At the the RPA on formation and cohesion (on r2SCAN's orbitals) level, WC-type NbN shows an ACFDT-RPA formation energy of -1.23 eV per atom and a RPA cohesive energy of 7.10 eV per atom. Measurements on NbN (NaCl type, Fm-3m) find a cohesive energy of 7.49 eV per atom. Measurements on NbN (phase not stated) find a formation enthalpy of -56.2 kcal/mol, or -1.22 eV/atom (298 K).

According to HSE06 hybrid DFT, tetragonal Zn2AuGaTe4 (I-42m) has a computed smallest direct band-gap energy E_g,dir of 1.33 eV.

At the GGA-PBE level, cotunnite-type SrH2 (Pnma) shows a density of 3.32 g/cm^3, a decomposition energy (negative if stable) of -542 meV/atom and a cohesion energy of 2.59 eV per atom. In experiments on it, the density is 3.26 g/cm³ (orthorhombic) and the cohesive energy is 2.69 eV per atom.

At the r2SCAN meta-GGA level, orthorhombic Mn5Ge3N8 (P2221) shows a magnetic moment per atom of 0.19 μB/atom.

At the r2SCAN+rVV10 level, orthorhombic B3O4F (Cmc21) shows a density of 2.05 g/cm^3, a decomposition energy (negative if stable) of 31 meV/atom and a cohesion energy of 6.52 eV per atom.

According to r2SCAN+rVV10, tetragonal KTiO2F (P4/mmm) has a magnetic moment per atom of 0.00 μB/atom.

At the GGA-PBE level, rhombohedral YBO3 (R-3c) shows an average volume per atom of 12.1 Å³/atom. Experiment gives YBO3 (Cmcm) a volume of 10.89 Å³/atom (diffraction).

At the PBE+U level, tetragonal MnV2O6 (I4/mmm) shows a computed smallest direct band-gap energy E_g,dir of 2.59 eV. Measurements on MnV2O6 (C2/m) find a smallest direct gap of 1.44 eV (powder, diffuse reflectance).

According to r2SCAN meta-GGA, tetragonal YPb (I41/amd) has a density of 8.69 g/cm^3, a decomposition energy (negative if stable) of 25 meV/atom, a cohesion energy of 4.14 eV per atom and a density of states at the Fermi energy of 0.34 per eV per atom.

At the r2SCAN+U level, In4VF7 (Cm) (remark: the magnetic order is undecided) shows a maximum local magnetic moment of 1.49 μB, a saturation magnetization of 0.10 T and an energetic preference for ferromagnetism over the lowest-lying alternative ordering of 0.0 meV per magnetic atom.

According to r2SCAN meta-GGA, trigonal KLi2AlF6 (P312) has a formation energy per atom of -3.46 eV per atom.

At the DD-r2SCANH with spin-orbit coupling level, orthorhombic Cs2PbO3 (Cmcm) shows a computed VBM–CBM gap of 4.05 eV.

At the GGA-PBE level, tetragonal U3IrSb4 (I-42d) shows a magnetic moment per atom of 0.67 μB/atom.

At the r2SCAN+rVV10 level, CsCaP3O9 (Pnma) shows a magnetic moment per atom of 0.00 μB/atom.

At the r2SCAN+rVV10 level, RbCaBr3 (Pm-3m) shows a formation energy per atom of -2.18 eV per atom.

According to r2SCAN+D4, rhombohedral AsF3 (R3m) has a computed VBM–CBM gap of 6.34 eV.